Calculated properties

Q: What does M06-SX give for Hf3PtSe8 (P-3m1)?
A: The computed direct gap E_g,dir is 1.937 eV.

Q: What does DFT-HSE06 give for ordered BaCaZnAs0.5P0.5Bi (Cm) (on the lattice of Ba2Ca2Cd2AsPBi2)?
A: The computed direct gap E_g,dir is 0.713 eV.

Q: What does DFT-HSE06 give for GaAl5P5As (P3m1)?
A: The computed direct gap E_g,dir is 2.712 eV.

Task: estimate the DFT-HSE06 result for Ag3PS4 (I-42m) (-2% biaxial strain in the (001) plane).
Answer: computed direct gap E_g,dir 2.590 eV, strain energy per atom 2.908 meV atom⁻¹ and mean in-plane stress (negative in compression) -1.042 GPa
When unstrained Ag3PS4 (Pmn21) is measured, the band gap is 2.43 eV (powder, diffuse reflectance).